First-principles data

crystal  symmetry  system  theory  remark  result  experiment
(001) tetragonal Cu₂Pt surface  #139  9.8 Å film  DFT-LDA  doubtful: it includes the strain energy of another functional's geometry  specific surface energy 2.12 J m⁻²  -
rhombohedral BiGaO₃  #161  neutral antisite bismuth on the gallium sublattice, 30-atom cell, from the pure elements  r2SCAN+D3(BJ)  -  defect formation energy 4.55 eV  -
InAlAsSb  R3m  Ge substituting for Al, 1 in 7  PET-OMAD-S (machine-learned potential)  -  substitution energy E_sub 1.14 eV  -
(0001) trigonal O₂Sn surface  #152  6.3 Å film  GGA-PBEsol  -  valence band maximum below the vacuum level 7.83 eV  O2Sn (rutile, P42/mnm): ionisation energy = 8.5 eV
triclinic Ga₅InN₆  #1  neutral vacant gallium site (site 4 of 5), 24-atom cell, from the pure elements  TPSS  doubtful: it includes the strain energy of another functional's geometry  defect formation energy 6.88 eV  -
rhombohedral Li₂O₆TeZr  #146  lead at the lithium position (site 2 of 2), 12.5% Pb  GGA-PBE  -  a-axis length 5.384 Å; c 14.04 Å; average nearest-neighbor distance at the 3-coordinate dopant site 2.371 Å; relative change in volume per atom 6.369 %  -
(111) beta-Co surface  -  22.0 Å film  MEAM (force field)  -  specific surface energy 2.09 J m⁻²  Co (Fm-3m): mean surface energy = 2.282 J/m² (high temperature, near melting point)
MoNiSi  F-43m  (110) surface, 9.9 Å film  AM05  -  density of states within about 0.2 eV of the Fermi energy 1.294 states/eV per atom; spin polarization P close to the Fermi level 29.37 %; maximum site-projected spin moment 0.703 Bohr magnetons  -
orthorhombic MgO₄SiZn  #74  neutral vacant zinc site, 28-atom cell  r2SCAN meta-GGA  -  average outward displacement of the defect's nearest neighbors 0.089 Å; largest displacement of a host atom 0.137 Å  -
Sr2Pt2Cd  Immm  -  MACE-MPA-0 (machine-learned potential)  -  enthalpy of formation -0.75 eV atom⁻¹  -
TiMoN2  P-6m2  C substituting for N, under +0.8% of biaxial strain in the (0001) plane, 12.5% C  DFT-LDA  -  density of states within about 0.4 eV of the Fermi energy 0.388 states/eV per atom  -
monoclinic MoS₃SeW  #6  isolated sheet, 2 layers  optB86b-vdW  -  calculated band gap 1.01 eV  -